First-principles data

- ordered Sn$_{0.5}$Si$_{0.5}$O$_{2}$ (#31), (100) facet, 7.5 Å thick layer: PBE+D3(BJ) (remark: doubtful: the cell's symmetry or starting geometry may have kept it from a lower structure) electron affinity 6.0 eV
- BaHf$_{4}$O$_{12}$PbSr$_{2}$ (#123): SCAN (remark: doubtful: it includes the strain energy of another functional's geometry) energy of formation -3.5 eV/atom
- CuZn, (110) film, film thickness ~8 Å: rSCAN density of states within about 0.2 eV of the Fermi level 0.343 states/eV per atom
- NbO$_{8}$TaY$_{2}$ (#21): SevenNet-l3i5 (machine-learned potential) volume 15 Å³/atom
- TiCo2Mn (Fm-3m), (110) surface, 6.0 Å film: revPBE (remark: doubtful) work function 4.0 eV
- C$_{2}$SiW (#156): r²SCAN+rVV10 density of states within about 0.4 eV of the Fermi level 0.334 states/eV per atom
- ordered Sn$_{0.125}$Si$_{0.875}$C (#6), neutral C self-interstitial, supercell of 32 atoms: DFT-PBE largest shift of a host atom 0.607 Å
- WMoTe4 (Cm), sheet, 1 layer: DFT (LDA) ionization energy 5.1 eV
- CTaTi (#74): DFT-r2SCAN (remark: doubtful: it includes the strain energy of another functional's geometry) energy of formation -0.7 eV/atom
- BaHCl, (100) film, about 9 Å thick, with Sr for the outermost Ba: DFT-PBEsol ionization energy 5.5 eV
- chalcopyrite zinc tin diarsenide (#122), (110) facet, 8.3 Å thick layer: DFT-HSE06 calculated band gap 1.1 eV; vs observed: bulk ZnSnAs2 (I-42d): band gap 0.65 eV
- C$_{3}$NbTa$_{2}$ (#71), (001) facet, 14.2 Å thick layer: DFT (LDA) (remark: doubtful: it includes the strain energy of another functional's geometry) surface energy 4.0 J/m2